Calculated properties

MgSrBa<sub>2</sub> (P4/mmm) was studied in r2SCAN+D3(BJ) (remark: doubtful: it includes the strain energy of another functional's geometry), where its formation energy per atom equals -0.02 eV per atom. BiIn<sub>2</sub>Ni<sub>4</sub>Ti<sub>4</sub>Sb (I-4) (-1% biaxial strain in the (001) plane) was studied in r²SCAN (remark: without LO-TO splitting), where its highest phonon wavenumber at q = 0 (without LO–TO splitting) equals 271 1/cm. Mg<sub>4</sub>CdSSe<sub>4</sub> (I-4m2) was studied in PBEsol, where its ε(0) equals 7.8. Sc3BiSe4Te2 (Cm) was studied in vdW-DF2, where its CBM effective mass equals 0.87 m_e. Ga<sub>2</sub>Te<sub>5</sub> (I4/m) was studied in MS2, where its calculated E<sub>g</sub> equals 1.19 eV. Experiment gives Ga2Te5 (I4/m) a smallest direct gap of 1.36 eV (film, optical absorption corrected for scattering). V<sub>2</sub>HfBaO<sub>8</sub> (P-3m1) was studied in PBEsol, where its C<sub>33</sub> equals 99.66 GPa, its C<sub>44</sub> equals 24.85 GPa, its Poisson's ratio (Hill) equals 0.324, its longitudinal sound velocity v<sub>l</sub> (polycrystalline) equals 4.837 km/s, its polycrystalline transverse sound velocity equals 2.469 km/s and its Debye temperature from elastic constants equals 324.5 K. Sr3InO (Pm-3m) was studied in LDA, where its formation energy per atom equals -1.49 eV per atom. WC-type MoP was studied in vdW-DF-cx, where its average volume per atom equals 14.4 Å^3/atom. Measurements on it find a volume of 14.35 Å³/atom (diffraction). Within HSE06, Ge<sub>2</sub>Sn<sub>5</sub>C (Pmm2) is found to have a lowest optical-branch frequency at the BZ center (negative for an imaginary mode) of -52.39 1/cm. LaNiGa (C2/m) was studied in PBEsol, where its average volume per atom equals 19.5 Å^3/atom. In experiments on LaNiGa (P21/c), the volume is 20.64 Å³/atom (diffraction). TiAs<sub>2</sub>S<sub>6</sub> (R3) (-1.5% biaxial strain in the (0001) plane) was studied in HSE06+D3, where its lowest optical-branch frequency at the BZ center (negative for an imaginary mode) equals 96.27 1/cm. BiSnO<sub>2</sub>I (I4mm) was studied in rev-vdW-DF2 (remark: without LO-TO splitting), where its highest phonon wavenumber at q = 0 (without LO–TO splitting) equals 394 1/cm. Within PET-OMat-S+D3(BJ) (machine-learned potential), Zn<sub>3</sub>S<sub>2</sub>Te (P3m1) is found to have a lowest optical-branch frequency at the BZ center (negative for an imaginary mode) of 39.82 1/cm, an average lattice thermal conductivity at room temperature of 7.926 W/m·K, a lattice thermal conductivity perpendicular to the c axis at room temperature of 8.839 W/m·K, a κ<sub>ph</sub> ∥ c at room temperature of 6.099 W/m·K and a κ<sub>l</sub>,avg (300 K, no isotope scattering) of 8.199 W/m·K. Li<sub>3</sub>Cs<sub>2</sub>At<sub>5</sub> (C2/m) (+3.6% biaxial strain in the (100) plane, other dimensions held) was studied in HSE06 (remark: without LO-TO splitting), where its highest phonon wavenumber at q = 0 (without LO–TO splitting) equals 272 1/cm. Within HSEsol, SnGdN (P4/nmm) (remark: without LO-TO splitting) is found to have a highest phonon wavenumber at q = 0 (without LO–TO splitting) of 539 1/cm. CaK<sub>2</sub>GeO<sub>4</sub> (I-4) was studied in r²SCAN, where its CBM effective mass equals 0.45 m_e. InGa3Sb2As2 (Amm2) was studied in SevenNet-0 (machine-learned potential), where its modulus of rigidity (Hill average) equals 17.68 GPa, its Young's modulus (Voigt–Reuss–Hill average) equals 46.85 GPa, its Poisson's ratio (Hill) equals 0.325, its empirically estimated Vickers hardness equals 2.670 GPa, its longitudinal sound velocity v<sub>l</sub> (polycrystalline) equals 3.598 km/s and its polycrystalline transverse sound velocity equals 1.833 km/s. Sc<sub>2</sub>S<sub>2</sub>Te (Immm) (+4.5% biaxial strain in the (100) plane) was studied in PBEsol (remark: without LO-TO splitting), where its highest phonon wavenumber at q = 0 (without LO–TO splitting) equals 294 1/cm. Within r²SCAN, AlMoB<sub>4</sub> (P6/mmm) is found to have a formation energy per atom of -0.17 eV per atom. CdMgB<sub>4</sub>C<sub>4</sub> (P2/m) was studied in r²SCAN, where its formation energy per atom equals -0.03 eV per atom. SiGe (R3) was studied in r²SCAN, where its near-Fermi-level density of states (DOS, window half-width ≈ 0.2 eV) equals 0.073 states/eV per atom. Mg3Au2Ag (P4/mmm) was studied in PBEsol, where its lowest optical-branch frequency at the BZ center (negative for an imaginary mode) equals 61.12 1/cm, its ρ<sub>ph</sub>(300 K) in the ab plane equals 5.904 micro-ohm cm, its phonon-limited electrical resistivity ρ<sub>c</sub> at room temperature equals 6.386 micro-ohm cm, its dimensionless electron–phonon coupling λ<sub>el</sub>-ph equals 0.327 and its mean free path of electrons at room temperature equals 16.85 nm. ZnCa<sub>2</sub>O<sub>2</sub>ClBr (I4mm) was studied in GAM, where its calculated direct band gap equals 3.417 eV. AgRhSe2 (R3m) was studied in PET-MAD-S 1.6+D3(BJ) (machine-learned potential), where its modulus of rigidity (Hill average) equals 19.12 GPa, its Young's modulus (Voigt–Reuss–Hill average) equals 53.53 GPa, its C<sub>11</sub> equals 114.5 GPa, its C<sub>12</sub> equals 61.83 GPa, its C<sub>13</sub> equals 80.12 GPa and its C<sub>33</sub> equals 150.8 GPa. Within PBEsol, LiFeF6 (P312) (on the lattice of LiRuF6) (remark: without LO-TO splitting) is found to have a highest phonon wavenumber at q = 0 (without LO–TO splitting) of 660 1/cm. SnPbSSe (R3m) (at 0.5 GPa) was studied in r²SCAN, where its calculated E<sub>g</sub> equals 0.21 eV. Within PBEsol, SrSb<sub>2</sub>SnO<sub>6</sub> (R3) is found to have a modulus of rigidity (Hill average) of 18.50 GPa, a Young's modulus (Voigt–Reuss–Hill average) of 45.37 GPa, a C<sub>11</sub> of 97.72 GPa, a C<sub>12</sub> of 58.34 GPa, a C<sub>13</sub> of 4.62 GPa and a C<sub>33</sub> of 18.76 GPa. Within r²SCAN, CoGe<sub>2</sub> (Cmce) (+1.5% biaxial strain in the (001) plane, other dimensions held) is found to have a near-Fermi-level density of states (DOS, window half-width ≈ 0.4 eV) of 0.421 states/eV per atom, an E<sub>strained</sub> − E<sub>unstrained</sub> of 6.589 meV/atom and an average of the two in-plane principal stresses (tension taken as positive) of 4.744 GPa. Mo<sub>3</sub>Ti (Fm-3m) was studied in OFR2, where its near-Fermi-level density of states (DOS, window half-width ≈ 0.2 eV) equals 0.795 states/eV per atom, its average electron speed at the Fermi level equals 5.585 10⁵ m/s and its total-energy difference E − E_Immm equals 28.48 meV/atom. Within rVV10, β-KrF<sub>2</sub> (remark: without LO-TO splitting) is found to have a highest phonon wavenumber at q = 0 (without LO–TO splitting) of 495 1/cm. Al<sub>4</sub>Ag<sub>3</sub>CuTa<sub>4</sub> (P2/m) was studied in r²SCAN, where its calculated E<sub>g</sub> equals 0.00 eV. Within r²SCAN, Zn<sub>3</sub>CdMg<sub>2</sub>O<sub>6</sub> (P3m1) is found to have an a of 3.050 Å, a c of 15.05 Å, a D<sub>calc</sub> of 6.205 g/cm³ and a mean nearest-neighbor separation of 2.140 Å.